{"compound": "BaCu2SnS4", "space_group": "P3121", "system": "(0001) surface, ending in half a plane of Ba over S, from the bulk band edges", "method": "r2SCAN", "CBM depth below vacuum [eV]": 2.7, "measured": "BaCu2SnS4 (P3121): electron affinity 3.28 eV (film, UPS and inverse photoemission)"}